DFT results

tetragonal BaIn4Si3 (space group P4/mmm, #123), [100] axis strained by +2.4%, remaining dimensions unchanged | PBE | density of states N(E) averaged over approximately EF ± 0.2 eV: 0.488 states/eV per atom | E(ε) − E(0): 2.346 meV atom⁻¹ | uniaxial tensile stress (negative in compression): 1.106 GPa
cubic Nb (space group Im-3m, #229) | PET-OMAD-S (machine-learned potential) | VRH shear modulus G: 22.19 GPa | E_VRH: 63.40 GPa | elastic stiffness constant C11: 196.3 GPa | elastic stiffness constant C12: 123.0 GPa | elastic stiffness constant C44: 15.66 GPa | isotropic Poisson ratio (VRH): 0.428; vs measured: shear modulus 37 GPa, Young's modulus 103 GPa, C11 247 GPa (bcc), C12 135 GPa (single crystal, 300 K), C44 29 GPa (bcc), Poisson's ratio 0.397 (bcc)
tetragonal F2HfMoN2 (space group P-4m2, #115), keeping the HfZrN2F2 lattice | HSE06 | net spin moment: 0.33 Bohr magnetons per atom
orthorhombic Nb3Te8W (space group Imm2, #44) | rev-vdW-DF2 | theoretical VBM–CBM gap: 0.00 eV
laurite (RuS2), -1.5% uniaxial strain parallel to [111] | HSE06@PBE | theoretical VBM–CBM gap: 1.52 eV; vs measured: unstrained RuS2 (Pa-3): band gap 1.3 eV (single crystal, optical)
orthorhombic GeO4Sn (space group Cmmm, #65) | PBE (remark: doubtful) | ε(0): 14.6
trigonal Co3IrRu3 (space group P3m1, #156) | PBE | density of states N(E) averaged over approximately EF ± 0.4 eV: 1.118 states/eV per atom | spin polarization near EF: -13.49 % | maximum atom-resolved spin moment: 1.728 μ_B
cubic Rh3Ru5 (space group Im-3m, #229), keeping the Ru5Ni3 lattice | PBEsol | density of states N(E) averaged over approximately EF ± 0.2 eV: 1.760 states/eV per atom | spin polarization near EF: -2.70 % | maximum atom-resolved spin moment: 0.179 μ_B